First-principles data

According to HSE06@PBE, an atomically thin sheet of WMoSe$_{4}$ (C2/m, No. 12) (2-layer) has a calculated band gap of 1.67 eV. In the lab, Mo0.5W0.5Se2 (monolayer, P63/mmc) shows an optical gap of 1.65 eV (monolayer, 12 K, photoluminescence).